At the r2SCAN+D4 level, C30H36Br2N2O4 (P-1, #2) (P = 0.5 GPa) (remark: doubtful: the cell isn't fully relaxed) shows a hole eff. mass (directional harmonic avg.) of 2.979 m_e.

According to GFN1-xTB (tight binding), face-centered cubic rhodium has a V/N of 14.3 Å³/atom. Experimentally, it has a volume of 13.75 Å³/atom (diffraction).

At the r2SCAN meta-GGA level, Fe3GaAl2 (P4/mmm, #123) (remark: doubtful: it relaxed to a cell whose proportions differ from the given one's by over 8%) shows a total magnetic moment per atom of 1.02 μB/atom.

At the DFT (PBEsol) level, ScMn2B6 (Immm, #71) (AFM, alternating (010) planes) shows a total magnetic moment per atom of 0.00 μB/atom.

At the DFT (PBEsol) level, MnCo2InN (P4/mmm, #123) (-1.6% [001] uniaxial strain) shows a V/N of 11.1 Å³/atom.

According to HSE06 hybrid DFT, PdAl2 (Fm-3m, #225) (P = 8 GPa) has a calculated bandgap of 0.00 eV.

At the HSE06 hybrid DFT level, FeIr4In3 (P4/mmm, #123) shows a formation energy from the elements of -0.22 eV atom⁻¹.

At the GAM level, AlIn (Pmma, #51) shows a calculated bandgap of 0.00 eV.

According to HSEsol, SrCuSF (P4/nmm, #129) has an electron effective mass m* of 0.33 m_e.

According to DFT (PBEsol), Pt2SiGe2 (R3m) has a calculated bandgap of 0.00 eV.

According to HSE06+D3, xenon (Xe) (Fm-3m, #225) (P = 4 GPa) has an elastic stiffness c44 of 12.41 GPa and a Hill-averaged Poisson ratio of 0.323.

At the DFT-LDA level, HfSn3S6Te2 (P3m1, #156) shows a calculated bandgap of 0.00 eV.